MACE-MPA-0 (machine-learned potential) gives Al4N3P (space group P3m1) (at 9 GPa) a V/N of 12.1 Å³/atom.
DFT-PBEsol predicts that Zn2Mg3O5 (space group R-3m) (at 6 GPa) has a V/N of 9.2 Å³/atom.
r2SCAN+SOC gives TiSi2-type titanium digermanide (+1% biaxial strain parallel to (001)) a V/N of 16.1 Å³/atom. When unstrained TiGe2 (Fddd) is measured, the volume is 15.97 Å³/atom (diffraction).
DFT-PBEsol gives β-silicon nitride (under uniaxial strain of -0.75% in the [11-20] direction) a V/N of 10.4 Å³/atom. Measurements on unstrained Si3N4 (P63/m) find a volume of 10.39 Å³/atom (200 K, diffraction).
DFT-r2SCAN gives Nb4AsP3 (space group Pmm2) (-4.5% biaxial strain parallel to (001)) a V/N of 15.6 Å³/atom.
SCAN+rVV10 predicts that MoZrS4 (space group Pm) has a V/N of 20.0 Å³/atom.
DFT-HSE06 predicts that SiS2 (space group P3221) has a V/N of 21.8 Å³/atom. As measured, SiS2 (I-42d) has a volume of 21.34 Å³/atom (diffraction).
DFT-HSE06 gives NiAu4Cd (space group P4/mmm) a V/N of 16.7 Å³/atom.
DFT-r2SCAN gives C11b molybdenum digermanide a V/N of 15.0 Å³/atom. Experimentally, MoGe2 (Pnma) has a volume of 15.65 Å³/atom (diffraction).
DFT-PBEsol gives YZrZn4 (space group F-43m) a V/N of 17.1 Å³/atom.
DFT-HSE06 gives Ba4Zr3PbO12 (space group Im-3m) (+0.8% uniaxial strain along [111]) a V/N of 15.0 Å³/atom.
r2SCAN+SOC gives In2Ga3P3Bi2 (space group R3m) a V/N of 26.9 Å³/atom.